Calculated properties

formula, symmetry, case, functional, remark, result, measured
CaTeO4, Pbcn, -, DFT-r2SCAN, -, net moment 0.0 μB per atom, -
NaGdSe2, R-3m, (0001) facet, DFT-r2SCAN, -, surface energy 0.5 J/m², -
Y3Al, Pm-3m, -, DFT-r2SCAN, -, largest atomic moment 0.32 μB; magnetisation 0.15 T; size of the spin polarisation at Fermi level 35 %; lead of parallel spins over the best other order 5 meV per magnetic atom, -
Sm2Mn2O7, Fd-3m, -, DFT-r2SCAN, -, shear modulus 113 GPa; Young's modulus 285 GPa, -
HfTi5N5, C2/m, -, DFT-r2SCAN, -, net moment 0.0 μB per atom, -
KCuZrS3, Cmcm, -, DFT-HSE06, -, theoretical least direct gap 1.54 eV; theoretical band gap with spin-orbit coupling 1.54 eV; density 3.69 g/cm³; energy above competing phases -64 meV/atom, "band gap = 1.4 eV (powder, diffuse reflectance)"
LaScPt2Ge2, P-3m1, -, DFT-r2SCAN, -, energy of formation -1.2 eV per atom, -
MnWO4, P2/c, -, r²SCAN+U+rVV10, -, density 7.31 g/cm³; energy above competing phases -106 meV/atom, "density = 7.2 g/cm³ (huebnerite, mineral, from specific gravity)"
Hg2Mo2O7, P2/c, -, G0W0 from r²SCAN, -, "theoretical excess of the least direct gap over the band gap by G0W0, before the exciton 0.10 eV", -
ordered Mg0.25Cd0.5Zn0.25Te, I-4, -, HSEsol, -, volume 32 Å³ per atom, -
Er2CuAl, P4/mmm, -, r²SCAN+rVV10, 4f moments left out, net moment 0.0 μB per atom, -
Cu2Al2Te3S, C2, (001) surface, r²SCAN+rVV10, -, surface energy 0.6 J/m², -